At the r2SCAN meta-GGA level, TiGeO4 (I-4m2, #119) shows a calculated E_g of 2.8 eV. At the DFT (PBEsol) level, Ba2Zn2SiPb (P-6m2) shows a mean atomic volume of 29 Å³ per atom. According to r2SCAN meta-GGA, Au5InF8 (I-4m2) has a lowest Γ-point phonon frequency excluding acoustic modes (imaginary reported as negative) of -56.27 1/cm. According to HSE06 hybrid DFT, HfZr2Pd (P4/mmm, #123) has a formation enthalpy of -0.4 eV atom⁻¹. According to HSE06+D3(BJ), 1T-tantalum ditelluride (P-3m1, #164) has an electronic DOS in a window of about ±0.2 eV centered on the Fermi energy of 0.446 states/eV per atom and a mean Fermi velocity ⟨v_F⟩ of 6.938 10⁵ m/s. According to r2SCAN meta-GGA, 33R-silicon carbide (+0.5% biaxial strain in the (11-20) plane) has an energy relative to the unstrained structure of 0.922 meV/atom and an average in-plane stress (σ_xx + σ_yy)/2 (tensile > 0) of 2.842 GPa. According to LDA+SOC, YCu2In (Fm-3m, #225) (on the lattice of HfCu2In) has an electronic DOS in a window of about ±0.2 eV centered on the Fermi energy of 0.292 states/eV per atom and a mean Fermi velocity ⟨v_F⟩ of 6.932 10⁵ m/s. According to DFT-LDA, LiBaAs (P4/nmm, #129) has a calculated E_g of 0.2 eV. According to rev-vdW-DF2, ScZrN (P-6m2, #187) has a mean atomic volume of 16 Å³ per atom. At the DFT (PBEsol) level, orthorhombic Ag3Sn (-0.75% uniaxial strain along [010]) (remark: doubtful) shows an electronic DOS in a window of about ±0.2 eV centered on the Fermi energy of 0.260 states/eV per atom. At the DFT (PBEsol) level, Y2SiTe (I41/amd, #141) shows a K_0 of 68 GPa. At the DFT (PBEsol) level, Ca3PdAl3Ge2 (P-62m, #189) shows a formation enthalpy of -0.7 eV atom⁻¹. At the DFT (PBEsol) level, Ta2Nb3 (Fmmm) shows an electronic DOS in a window of about ±0.2 eV centered on the Fermi energy of 1.452 states/eV per atom, a Voigt–Reuss–Hill shear modulus of 45.26 GPa, a Young's modulus E in the Hill approximation of 125.9 GPa, a ν_VRH of 0.391, a longitudinal acoustic velocity (polycrystalline average) of 4.567 km/s and an isotropic aggregate V_S of 1.935 km/s. At the DFT-LDA level, AlBNP (Pmm2, #25) (-2% biaxial strain in the (010) plane) shows a mean atomic volume of 11 Å³ per atom. According to DFT (PBEsol), Mg2SiO4 (magnesium orthosilicate) (P-3m1, #164) (-1.2% uniaxial strain along [1-100]) (remark: without LO-TO splitting) has a highest-frequency Γ mode without LO–TO splitting of 958 1/cm. In the lab, unstrained Mg2SiO4 (Fd-3m) shows a highest zone-centre phonon of 834 cm⁻¹ (Raman). At the r2SCAN meta-GGA level, Zr4Ga2CN (P-3m1, #164) shows an e-ph resistivity at 300 K (I ∥ ab) of 27.68 μΩ cm, a phonon-limited resistivity along the c axis at 300 K of 52.91 μΩ cm, a dimensionless electron–phonon coupling λ_el-ph of 0.358 and an electron mean free path λ (300 K) of 7.450 nm. At the HSE06+D3(BJ) level, LiS8 (P-1, #2) (at 3 GPa) shows a lowest Γ-point phonon frequency excluding acoustic modes (imaginary reported as negative) of -92.70 1/cm. According to DFT (PBEsol), Ag2AsS3 (Imm2, #44) (-4.5% biaxial strain in the (100) plane, other dimensions held) (remark: doubtful: the average over energy may be far from the value at the Fermi level itself, and can even change the other way) has an electronic DOS in a window of about ±0.2 eV centered on the Fermi energy of 0.531 states/eV per atom. According to HSE06 hybrid DFT, Hf2Ru6C (Fm-3m) (remark: doubtful: it includes the strain energy of another functional's geometry) has a formation enthalpy of -0.5 eV atom⁻¹. At the MACE-MPA-0+D3(BJ) (machine-learned potential) level, Cd4SnSe5 (Imm2, #44) (remark: without LO-TO splitting) shows a highest-frequency Γ mode without LO–TO splitting of 184 1/cm. According to DFT (PBEsol), Hf2Zr2CN3 (P-3m1, #164) has a formation enthalpy of -1.6 eV atom⁻¹. At the HSE06 hybrid DFT level, ZnGa4P4S (R3m) (+0.5% biaxial strain in the (11-20) plane) shows a calculated min. direct gap of 2.403 eV. At the r²SCANh level, FrRbAg2Te2 (P-3m1, #164) (on the lattice of FrKAg2Te2) shows a calculated min. direct gap of 1.469 eV. At the r2SCAN meta-GGA level, ordered Ga0.8Al0.2N (I-4m2, #119) shows a lowest Γ-point phonon frequency excluding acoustic modes (imaginary reported as negative) of 133.2 1/cm, a directionally averaged lattice thermal conductivity κ_L at 300 K of 114.9 W m-1 K-1, a phonon thermal conductivity perpendicular to the c-axis at 300 K of 133.1 W m-1 K-1 and an isotopically pure lattice thermal conductivity κ_pure at 300 K, averaged over x, y and z of 129.5 W m-1 K-1.